Calculated properties

hafnium zirconium nitride HfZr3N (space group #31) by r2SCAN meta-GGA => magnetic moment per atom 0.00 μB/atom
cesium lithium chloride CsLiCl2 (space group #15) by HSE06 hybrid DFT => calculated minimum direct band gap 6.53 eV, bandgap calculated with spin–orbit coupling (SOC) 6.51 eV
CaMnC (space group P4/nmm) by r2SCAN meta-GGA => magnetization μ_0M (r2SCAN) 0.00 T
thorium osmium carbide Th3OsC3 (space group #63) by the RPA on the volume (on r²SCAN's orbitals) => equilibrium volume V0 within the random phase approximation (RPA) 18.36 Å³/atom
sodium bismuth oxide Na2Bi4O7 (space group #15) by derived from G₀W₀@HSE06 => ΔEg (G₀W₀ − HSE06) 0.88 eV
strontium magnesium gallium nitride SrMg2Ga2N4 (space group #8), (010) slab by r2SCAN meta-GGA => surface energy γ 1.67 J m-2
MgCr2S4 (space group Fd-3m) by HSE06 hybrid DFT => mean atomic volume 18.8 Å³/atom
palladium sulfide Pd3S (space group #63) by r2SCAN meta-GGA => mean atomic volume 15.8 Å³/atom
niobium iron silicide Nb4Fe4Si7 (space group #139) by r2SCAN meta-GGA => shear modulus μ 128 GPa, Young's modulus E 315 GPa
calcium hafnium oxide Ca3Hf2O7 (space group #68) by HSE06 hybrid DFT => calculated band gap Eg 5.54 eV
Y2HfO5 (space group Cmcm), (110) surface by r2SCAN meta-GGA => surface energy γ 0.89 J m-2
strontium cobalt ruthenium oxide SrCoRuO5 (space group #14) by r2SCAN meta-GGA => mean atomic volume 12.2 Å³/atom
cooperite (PtS) by r2SCAN meta-GGA => shear modulus μ 36 GPa, Young's modulus E 99 GPa
CuCrO2 (space group P63/mmc) by r2SCAN meta-GGA => shear modulus μ 60 GPa, Young's modulus E 161 GPa
Ba1 O3 Si1 (space group #2) by r2SCAN meta-GGA => mean atomic volume 16.2 Å³/atom
magnesium iron hydride Mg2FeH6 (space group #225), (111) slab, non-spin-polarized by r2SCAN meta-GGA => valence band maximum below the vacuum level 4.41 eV
potassium sodium cobalt oxide K2Na4Co2O5 (space group #136) by r²SCAN+rVV10 => largest atomic magnetic moment 2.21 μ_B, net magnetization 0.00 T, energy change from FM to the most stable non-FM ordering -115 meV per magnetic atom
As1 Cu1 Ga2 Se2 (space group #119) by HSE06 hybrid DFT => calculated band gap Eg 0.94 eV
intermetallic VNi9Sn2 (space group #123) by r2SCAN meta-GGA => compression modulus 201 GPa
cation-ordered wurtzite Zn3WN4 by r²SCANh => calculated minimum direct band gap 3.96 eV, bandgap calculated with spin–orbit coupling (SOC) 3.75 eV, mass per unit volume 7.45 g/cm3, energy above the convex hull of competing phases -186 meV atom⁻¹; vs observed: band gap 4.0 eV (powder, diffuse reflectance)
Ru4Pt3 (space group P-3m1), no spin by r2SCAN meta-GGA => mass per unit volume 16.45 g/cm3, atomisation energy per atom 6.02 eV/atom, N(EF) 1.106 per eV per atom
La2In (space group P-6m2) by r2SCAN meta-GGA => mass per unit volume 6.53 g/cm3, energy above the convex hull of competing phases 7 meV atom⁻¹, atomisation energy per atom 3.91 eV/atom, N(EF) 0.74 per eV per atom
zirconium cobalt germanide ZrCo6Ge6 (space group #191), (10-10) slab, non-spin-polarized by r2SCAN meta-GGA => surface energy γ 1.81 J m-2
Mn2VAl (space group Fm-3m), (100) surface by r2SCAN meta-GGA => surface energy γ 1.93 J m-2